[revPBE] cubic BaFeO3 [Pm-3m], no spin (remark: doubtful): density of states within about 0.4 eV of the Fermi level = 1.200 states/eV per atom
[GLLB-SC] MoS2 (molybdenum disulfide), two-dimensional crystal, +1.6% in-plane uniaxial strain perpendicular to the shortest lattice vector: computed smallest direct gap = 2.353 eV
[r²SCAN+D3(BJ)] ZnTe (zinc telluride), under biaxial strain of -1% in the (110) plane: volume = 27.4 Å³/atom; vs observed: unstrained ZnTe (F-43m): volume = 28.22 Å³/atom (diffraction)
[HSE06@PBE] Ga5AlAs6 [Cm, no. 8], under biaxial strain of +0.75% in the (001) plane: computed smallest direct gap = 0.916 eV